Simulation summary

## LiPt7 [Fm-3m], +0.8% uniaxial strain parallel to [110]
GGA-PBE results
V/N: 15.2 Å^3/atom
observed: unstrained LiPt7 (Fm-3m): volume = 14.41 Å³/atom (diffraction)